| compound | symmetry | case | functional | remark | result | observed |
|---|---|---|---|---|---|---|
| Sr8RhAu2 | C2/m | - | DFT (PBEsol) | - | Debye temperature from elastic constants 118.9 K | - |
| tetragonal N3Y2Zr | I4/mmm | neutral Zr vacancy, 30-atom host supercell, chemical potentials taken from the elemental phases | SevenNet-l3i5 (machine-learned potential) | - | formation energy E_f 2.66 eV | - |
| (11-20)-oriented rhombohedral C4MoTaZr2 surface | R3m | 4.8 Å slab | SevenNet-l3i5 (machine-learned potential) | - | surface formation energy 2.72 J m⁻² | - |
| Zn2CdTe3 | Cmc21 | (100) surface, 19.7 Å film | r2SCAN+rVV10 | - | ionization potential (IP) 5.49 eV | - |
| hexagonal CuInSc | P6_3/mmc | Y dopant on a Sc site, 1/12 substitution | DFT (PBEsol) | - | substitution energy E_sub 0.03 eV | - |
| (10-10)-oriented hexagonal CaGaNi2 surface | P6_3/mmc | 3.5 Å slab | HISS | - | calculated band-gap energy 0.00 eV | - |
| OPdSc3 | - | thin film exposing the (100) face, ≈9-Å-thick layer with the outermost Sc substituted by In, indices in the ordered crystal's lattice basis | r2SCAN meta-GGA | - | work function 3.95 eV | - |
| (10-10)-oriented hexagonal GaMgSc surface | P6_3/mmc | 12.3 Å slab | optB88-vdW | doubtful: it includes the strain energy of another functional's geometry | surface formation energy 1.59 J m⁻² | - |
| trigonal Ba3Cu2O9Ru | P-3m1 | neutral O vacancy (next to 1 Cu and 1 Ru), 30-atom host supercell, chemical potentials taken from the elemental phases | MACE-MPA-0 (machine-learned potential) | - | formation energy E_f 0.88 eV | - |
| (010)-oriented orthorhombic Pd11V surface | Cmmm | 11.6 Å slab | r2SCAN meta-GGA | - | surface formation energy 1.69 J m⁻² | - |
| hexagonal Dy3In5Pd | P-62m | - | MACE-MPA-0 (machine-learned potential) | - | volume per atom 24.5 Å^3/atom | - |
| orthorhombic GeHf4Si3V4 | Amm2 | - | SOGGA | - | calculated band-gap energy 0.00 eV | - |
| rhombohedral lithium hexafluoroplumbate | R3 | neutral Li self-interstitial, 36-atom host supercell, chemical potentials taken from the elemental phases | DFT (PBEsol) | - | formation energy E_f -3.72 eV | - |
| hexagonal CePbRh | P-62m | - | v2-sregTM | - | maximum spin magnetic moment on a single atom 0.008 Bohr magnetons | - |
| orthorhombic IrMo4RuW2 | Pmmm | - | HSE06 hybrid DFT | - | Debye temperature from elastic constants 406.3 K | - |
| α-cristobalite germanium dioxide | P4_12_12 | Pd dopant on a Ge site, 1/8 substitution | r2SCAN meta-GGA | doubtful | calculated largest gap near EF 1.677 eV | undoped GeO2 (rutile, P42/mnm): band gap = 4.6 eV (single crystal, spectroscopic ellipsometry) |